We ran r2SCAN+U on Ni7O8 (space group Fm-3m) and found that its maximum local magnetic moment is 1.66 Bohr magnetons, its magnetisation μ0M is 0.00 T and its magnetic energy difference ΔE = E_other − EFM (lowest-energy other order) is -107 meV per magnetic atom.
We ran DFT (r2SCAN) on cubic CaRh2 (space group Fd-3m, No. 227) (remark: the magnetic order is undecided) and found that its maximum local magnetic moment is 0.24 Bohr magnetons, its magnetisation μ0M is 0.10 T, its spin polarization ratio at the Fermi energy (absolute value) is 35 % and its magnetic energy difference ΔE = E_other − EFM (lowest-energy other order) is 3 meV per magnetic atom.
When Mn3O5(OH) (space group Cm) is calculated with DFT (r2SCAN), the maximum local magnetic moment is 3.11 Bohr magnetons, the magnetisation μ0M is 0.51 T and the magnetic energy difference ΔE = E_other − EFM (lowest-energy other order) is -25 meV per magnetic atom.
We ran hybrid DFT (HSE06) on monoclinic Cu2MoO5 (space group C2/m, No. 12) and found that its maximum local magnetic moment is 0.74 Bohr magnetons, its magnetisation μ0M is 0.00 T and its magnetic energy difference ΔE = E_other − EFM (lowest-energy other order) is -5 meV per magnetic atom.
When cubic Mn2Fe21B6 (space group Fm-3m, No. 225) is calculated with DFT (r2SCAN) (remark: the magnetic order is undecided), the maximum local magnetic moment is 3.81 Bohr magnetons, the magnetisation μ0M is 1.61 T, the spin polarization ratio at the Fermi energy (absolute value) is 29 % and the magnetic energy difference ΔE = E_other − EFM (lowest-energy other order) is -11 meV per magnetic atom.
When orthorhombic ErMn2B6 (space group Immm, No. 71) is calculated with DFT (r2SCAN) (remark: 4f moments left out), the maximum local magnetic moment is 1.89 Bohr magnetons, the magnetisation μ0M is 0.00 T, the spin polarization ratio at the Fermi energy (absolute value) is 0.00 % and the magnetic energy difference ΔE = E_other − EFM (lowest-energy other order) is -132 meV per magnetic atom.
We ran DFT (r2SCAN) on orthorhombic LaMnSbO6 (space group Pna21, No. 33) and found that its maximum local magnetic moment is 2.46 Bohr magnetons, its magnetisation μ0M is 0.00 T and its magnetic energy difference ΔE = E_other − EFM (lowest-energy other order) is -2 meV per magnetic atom.
We ran DFT (r2SCAN) on Ni6Ir7 (space group R-3m) and found that its maximum local magnetic moment is 0.94 Bohr magnetons, its magnetisation μ0M is 0.00 T and its spin polarization ratio at the Fermi energy (absolute value) is 0.00 %.
We ran DFT (r2SCAN) on cubic Cr4SnSe8 (space group F-43m, No. 216) (remark: the magnetic order is undecided) and found that its maximum local magnetic moment is 2.92 Bohr magnetons, its magnetisation μ0M is 0.46 T, its spin polarization ratio at the Fermi energy (absolute value) is 80 % and its magnetic energy difference ΔE = E_other − EFM (lowest-energy other order) is 2 meV per magnetic atom.
When Li4AlCr3O8 (space group P2/m) is calculated with r2SCAN+U, the maximum local magnetic moment is 2.41 Bohr magnetons, the magnetisation μ0M is 0.00 T and the magnetic energy difference ΔE = E_other − EFM (lowest-energy other order) is -50 meV per magnetic atom.
When tetragonal CeIrGe3 (space group I4mm, No. 107) is calculated with DFT (r2SCAN), the maximum local magnetic moment is 0.97 Bohr magnetons, the magnetisation μ0M is 0.00 T, the spin polarization ratio at the Fermi energy (absolute value) is 0.00 % and the magnetic energy difference ΔE = E_other − EFM (lowest-energy other order) is -4 meV per magnetic atom. Experiment gives it an ordered moment of 0.62 μB (for Ce, 1.5 K, powder neutron diffraction).
When orthorhombic Ca3CrN3 (space group Cmcm, No. 63) is calculated with DFT (r2SCAN), the maximum local magnetic moment is 0.71 Bohr magnetons, the magnetisation μ0M is 0.00 T and the magnetic energy difference ΔE = E_other − EFM (lowest-energy other order) is -23 meV per magnetic atom.
We ran r2SCAN+U on Pb2CoWO6 (space group C2/m) and found that its maximum local magnetic moment is 2.64 Bohr magnetons, its magnetisation μ0M is 0.00 T and its magnetic energy difference ΔE = E_other − EFM (lowest-energy other order) is -7 meV per magnetic atom.
When La9In3C2 (space group P-3m1) is calculated with DFT (r2SCAN) (remark: the magnetic order is undecided), the maximum local magnetic moment is 0.04 Bohr magnetons, the magnetisation μ0M is 0.03 T and the spin polarization ratio at the Fermi energy (absolute value) is 7 %.
When tetragonal MgMnTiO4 (space group P4322, No. 95) is calculated with r2SCAN+U, the maximum local magnetic moment is 4.17 Bohr magnetons, the magnetisation μ0M is 0.00 T and the magnetic energy difference ΔE = E_other − EFM (lowest-energy other order) is -31 meV per magnetic atom.
We ran DFT (r2SCAN) on UFeSi (space group Pnma) (remark: the magnetic order is undecided) and found that its maximum local magnetic moment is 2.05 Bohr magnetons, its magnetisation μ0M is 0.12 T and its spin polarization ratio at the Fermi energy (absolute value) is 12 %.